Calculated properties

formula & symmetry & case & functional & remark & result & lab value \\
\hline
CdHfN2 & I41/amd & on the lattice of ZnHfN2 & hybrid DFT (HSE06) & - & calculated band gap 1.82 eV & - \\
HfFe5 & No. 216 & +1% (001) biaxial strain & DFT-LDA & - & calculated band gap 0.00 eV & - \\
SrMgO4 & No. 5 & +1.5% (100) biaxial strain, out-of-plane dimension fixed & DFT (PBEsol) & - & hole mass (harmonic mean over directions) 1.809 m_e; median energy of the optical transitions 9.328 eV; energy relative to the unstrained cell 3.417 meV/atom; mean in-plane stress, positive in tension 3.387 GPa & - \\
Ta5Mn4Fe & No. 123 & P = 16 GPa & PBEsol+DMFT & - & largest lasting moment of a d shell in the paramagnet 0.537 μB; largest instantaneous moment of a d shell 1.747 μB; mass enhancement of the quasiparticles 1.433 & - \\
Mn3Pt2PdNi2 & Pmmm & - & optB88-vdW & - & density of states within about 0.2 eV of the Fermi level 0.630 states/eV per atom; spin polarisation near the Fermi level 17.54 %; largest spin moment on one atom 3.465 μB & - \\
calcium titanate-type MgAl2O4 & - & - & hybrid DFT (HSE06) & - & calculated smallest direct gap 7.148 eV & - \\
Ti3Ni4 & No. 139 & - & DFT (r2SCAN) & - & density of states within about 0.2 eV of the Fermi level 1.005 states/eV per atom & - \\
half-Heusler TiPtGe & - & ε_[110] = +0.75%, uniaxial & hybrid DFT (HSE06) & - & density 10.02 g/cm³; mean distance to the nearest neighbour 2.566 Å; shortest distance from Pt to its first shell of neighbours 2.566 Å; longest distance from Pt to its first shell of neighbours 2.574 Å; mean transverse strain -0.227 % & - \\
RbCoO2 & No. 194 & - & LDA (VWN) & doubtful & mean electron effective mass 1.49 electron masses & - \\
wurtzite CdTe & P63mc & - & WC & - & volume 33.9 Å³ per atom & CdTe (F-43m): volume 34.01 Å³/atom (diffraction) \\
Ca2ZnNSb & P21/m & -0.5% biaxial strain in the (100) plane & DFT (r2SCAN) & - & volume 21.8 Å³ per atom & - \\
Cr4InTe8 & No. 216 & all spins aligned parallel & MS-PBEl & - & volume 29.3 Å³ per atom & - \\
CaTeF6 & No. 71 & at the lattice parameters of SrTeF6 & DFT (PBEsol) & - & mean distance to the nearest neighbour 2.156 Å; mean distance from the Ca site to its 6 nearest neighbours 2.357 Å & - \\
Ga4AlAsBi4 & Imm2 & - & PET-OMat-S (machine-learned potential) & - & formation energy 0.01 eV per atom & - \\
Ag3Cu2NiSn2 & No. 160 & P = 8 GPa & DFT-LDA & - & density of states within about 0.2 eV of the Fermi level 0.302 states/eV per atom & - \\
AsOF & No. 9 & P = 2 GPa & optB88-vdW & - & calculated smallest direct gap 4.182 eV & - \\
Co4Ga & No. 87 & -3.6% (001) biaxial strain, out-of-plane dimension fixed & DFT (PBEsol) & - & density of states within about 0.2 eV of the Fermi level 1.311 states/eV per atom; spin polarisation near the Fermi level -57.63 %; largest spin moment on one atom 1.199 μB; magnetocrystalline anisotropy (positive for an easy axis) 0.093 meV/atom; magnetocrystalline anisotropy per volume (positive for an easy axis) 1.487 MJ/m³; orbital moment of the most magnetic element 0.057 μB & - \\
Cu2InBSe4 & No. 40 & - & DFT (PBEsol) & doubtful: it relaxed to a cell whose proportions differ from the given one's by over 8% & energy relative to the I-4 order 36.45 meV/atom & - \\
Ir3PtAl4 & No. 166 & - & PET-OMat-S (machine-learned potential) & - & volume 14.0 Å³ per atom & - \\
Ni2Cu2Sn3 & No. 38 & - & DFT (PBEsol) & - & bulk modulus 101 GPa & - \\
Sr5Ga5Sn & P-6m2 & - & DFT (r2SCAN) & - & lattice constant a 5.770 Å; lattice constant c 10.52 Å; density 4.958 g/cm³; mean distance to the nearest neighbour 3.055 Å & - \\
VS2 & - & 2D sheet, at the lattice parameters of TaS2 & DFT (PBEsol) & - & mean distance to the nearest neighbour 2.374 Å; height between the outermost atoms 2.785 Å; mean distance from the V site to its 6 nearest neighbours 2.374 Å & - \\
Co3NiAl4 & P3m1 & - & r²SCAN+rVV10 & - & transverse speed of sound in a polycrystal 3.244 km/s; elastic Debye temperature 462.5 K & - \\
Co2PtNi & No. 123 & - & PBEsol+SOC & - & density of states within about 0.2 eV of the Fermi level 1.053 states/eV per atom; largest spin moment on one atom 1.737 μB; largest orbital moment on one atom, in size 0.094 μB & - \\